Computed values

compound  symmetry  case  experiment  functional  remark  result
trigonal TiSiP4O14  No. 147  (10-10)-oriented surface  -  band alignment in G0W0 (on r2SCAN's bands)  about 2.6 eV less on a face of like energy  G0W0 ionization potential 12.93 eV; one-shot GW electron affinity at the most stable facet 6.66 eV
Ba3GeO  Pbcm  -  Ba3GeO (Pnma): optical gap 0.58 eV (at an unstated temperature, by diffuse reflectance, on a polycrystal)  r2SCAN+rVV10  -  calculated band gap 0.4 eV
orthorhombic Be3LaH9  No. 20  -  -  DD-r2SCANH with spin-orbit coupling  -  minimum direct energy gap less the fundamental gap with the dielectric-dependent hybrid DD-r²SCANH 0.16 eV
monoclinic ZrHfCa3O7  No. 4  -  -  r²SCAN  -  heat of formation -3.6 eV per atom
rhombohedral LaNa3O3  No. 148  -  -  HSE06  -  calculated band gap 4.3 eV
CuAl3O6  P-1  -  -  HSE06  -  calculated band gap 2.8 eV
triclinic Pt16Ni16Ge6Si24BAs  No. 1  (001)-oriented surface  -  r²SCAN  on the Ge3B side of (001), O next to B, H to Pt  energy barrier for H2O dissociation from the molecularly adsorbed state (r²SCAN) 0.36 eV; TS energy for H2O bond scission calculated with the r2SCAN meta-GGA -0.26 eV; r2SCAN dissociative adsorption energy of H2O (adjacent fragments) -1.17 eV
trigonal Ga2O3  No. 164  -  Ga2O3 (monoclinic, C2/m): formation enthalpy -1089.1 kJ/mol, or -2.2576 eV/atom (298 K)  r2SCAN+rVV10  -  heat of formation -2.0 eV per atom